Simulation summary

1. C15 YFe2 [Fd-3m, No. 227]: r²SCAN local spin moment on Y 0.56 μ_B, local spin moment on Fe 2.58 μ_B; vs experiment: ordered moment 1.77 μB (MgCu2 type, for Fe)
2. YFe3 [R-3m, No. 166]: r²SCAN+D4 local spin moment on Y 0.53 μ_B, local spin moment on Fe 2.68 μ_B; vs experiment: ordered moment 1.77 μB (polycrystal, for Fe, 2 K, mean over Fe sites)